Q: What does DFT (r2SCAN) give for LaSb [P4/mmm] (remark: without LO-TO splitting)?
A: The highest-frequency Γ mode without LO–TO splitting is 79 cm^-1.

Task: estimate the DFT (r2SCAN) result for Pb3SnS4 [Cmmm] (at 6 GPa).
Answer: mean atomic volume 24 Å^3/atom

Q: What does hybrid DFT (HSE06) give for orthorhombic TeO2 (tellurium(IV) oxide) [Ima2] (applied [001]–[100] shear of +4.5%)?
A: The calculated energy gap is 3.9 eV.
Measurements on unstrained TeO2 (α, P41212) find an optical gap of 3.75 eV.

Q: What does DFT (r2SCAN) give for trigonal InGa5AsBi5 [P3m1]?
A: The DOS within ~0.4 eV of E_F is 0.073 states/eV per atom.

Task: estimate the MACE-MPA-0 (machine-learned potential) result for tetragonal LaAu2Zn2 [I4/mmm].
Answer: G_H 14.39 GPa, aggregate Young's modulus Y (VRH) 40.63 GPa, C11 82.21 GPa, C12 69.95 GPa, C13 74.05 GPa and C33 101.0 GPa

Q: What does DFT-PBEsol give for hexagonal ReIr3 [P6_3/mmc]?
A: The incompressibility is 398 GPa.

Q: What does r2SCAN+rVV10 give for triclinic C7H6N4Se [P-1]?
A: The mean atomic volume is 11 Å^3/atom.

Task: estimate the rSCAN result for triclinic Ga2Al2PSb3 [P1] (P1 chemical order, 42% hetero-pairs) (remark: doubtful: it includes the strain energy of another functional's geometry).
Answer: energy relative to the ordered C2 structure 10.12 meV/atom

Task: estimate the DFT (r2SCAN) result for monoclinic LuTaN2O [P2_1/c] (with the lattice vectors of LaTaN2O).
Answer: hole effective mass (harmonic mean over directions) 1.182 m_e

Task: estimate the EAM (force field) result for CoNiAl2 [P4/mmm].
Answer: lowest optical-branch frequency at the BZ center (negative for an imaginary mode) 160.0 cm^-1

Task: estimate the hybrid DFT (HSE06) result for CaFeO2 [P4/mmm].
Answer: calculated energy gap 0.0 eV

Q: What does rVV10 give for C3H6N8 [P-1] (at 1 GPa) (remark: doubtful)?
A: The effective mass of electrons is 4.32 m_e.

Q: What does SOGGA11 give for hexagonal LiICl2 [P6_3/mmc]?
A: The mean atomic volume is 32 Å^3/atom.

Q: What does hybrid DFT (HSE06) give for trigonal In3Al3P5Sb [P3m1] (remark: doubtful)?
A: The calculated energy gap is 0.2 eV.

Q: What does DFT (r2SCAN) give for monoclinic WNi3 [P2_1/m]?
A: The DOS within ~0.4 eV of E_F is 0.656 states/eV per atom.

Q: What does PBEsol+SOC give for trigonal Co6PtGe4 [P3m1] ((0001) biaxial strain, ε = +3%)?
A: The DOS within ~0.4 eV of E_F is 1.124 states/eV per atom, the largest local spin magnetic moment μ_spin is 1.414 μB and the highest atom-resolved orbital moment m_L in absolute value is 0.108 μB.

Q: What does DFT-PBEsol give for tetragonal Pb2HfSnO6 [P4/mmm]?
A: The enthalpy of formation is -2.1 eV per atom.

Q: What does TPSS give for tetragonal W2B (tungsten hemiboride) [I4/mcm] (-2.25% uniaxial strain parallel to [001])?
A: The DOS within ~0.2 eV of E_F is 0.593 states/eV per atom.

Task: estimate the r2SCAN+rVV10 result for GeSnSSe [Pmm2].
Answer: calculated energy gap 0.4 eV

Task: estimate the MACE-MPA-0 (machine-learned potential) result for tetragonal Na2FeSnSe4 [I-4] (remark: not the ground state).
Answer: enthalpy of formation -0.6 eV per atom

Task: estimate the SevenNet-l3i5 (machine-learned potential) result for rhombohedral KBiF6 (potassium hexafluorobismuthate(V)) [R-3].
Answer: G_H 5.53 GPa, aggregate Young's modulus Y (VRH) 14.60 GPa, C11 24.40 GPa, C12 13.65 GPa, C13 6.45 GPa and C33 21.91 GPa

Q: What does DFT-PBEsol give for monoclinic SnCo2SeS2 [C2/m]?
A: The lowest optical-branch frequency at the BZ center (negative for an imaginary mode) is -40.52 cm^-1.

Task: estimate the DFT-PBEsol result for rhombohedral Si3W2C2N3 [R3m] (pressurized to 16 GPa).
Answer: mean atomic volume 8 Å^3/atom

Q: What does rev-vdW-DF2 give for trigonal Ce2GeCl2 [P-3m1]?
A: The DOS within ~0.2 eV of E_F is 2.711 states/eV per atom, the spin polarisation in the vicinity of the Fermi level is 90.09 % and the largest local spin magnetic moment μ_spin is 0.848 μB.

Task: estimate the DFT-PBEsol result for thortveitite-type indium pyrosilicate (+1% uniaxial strain parallel to [001]).
Answer: a-axis length 6.617 angstrom, unit-cell parameter b 8.622 angstrom, unit cell dimension c 4.779 angstrom, density 4.967 g/cc, average nearest-neighbor distance 1.725 angstrom and min. Si–1NN distance 1.621 angstrom
Measurements on In2Si2O7 (C2/m) find a = 6.626, b = 8.604, c = 4.707 Å (single crystal, 300 K, single-crystal X-ray diffraction, on the paper's own axes). Measurements on unstrained In2Si2O7 (C2/m) find a density of 5112 kg/m³.

Task: estimate the DFT-PBEsol result for alpha-PbO2-type germanium(IV) oxide.
Answer: mean atomic volume 9 Å^3/atom
As measured, GeO2 (P42/mnm) has a volume of 9.21 Å³/atom (diffraction).

Task: estimate the MS-PBEl result for rhombohedral Mg3La4Sn [R-3m].
Answer: enthalpy of formation -0.3 eV per atom

Q: What does DFT (r2SCAN) give for tetragonal Y4Pt4GaSn [P4/mbm]?
A: The DOS within ~0.4 eV of E_F is 0.527 states/eV per atom and the energy relative to the ordered P4/m structure is -1.394 meV/atom.

Q: What does DFT (r2SCAN) give for hexagonal RbZnCO3F [P-6m2]?
A: The effective mass of electrons is 0.41 m_e.

Task: estimate the DFT (r2SCAN) result for RePd5 [Cmmm] (-1.2% biaxial strain in the (001) plane).
Answer: DOS within ~0.2 eV of E_F 0.883 states/eV per atom, E_strain 3.976 meV/atom and average in-plane stress (tensile positive) -3.693 GPa

Q: What does TPSS give for cubic BaSi2 (barium silicide) [P4_332] ((001) biaxial strain, ε = -0.75%) (remark: doubtful: the gap is so narrow that the bands may be crossed or inverted)?
A: The calculated energy gap is 0.0 eV.
As measured, unstrained BaSi2 (orthorhombic BaSi2 type, Pnma) has a band gap of 1.3 eV (300 K, indirect).

Q: What does DFT (r2SCAN) give for brownmillerite Sr2Fe2O5 [Pbcm] (+0.8% uniaxial strain parallel to [010])?
A: The mean atomic volume is 14 Å^3/atom.
Experimentally, unstrained Sr2Fe2O5 (Ima2) has a volume of 13.57 Å³/atom (diffraction).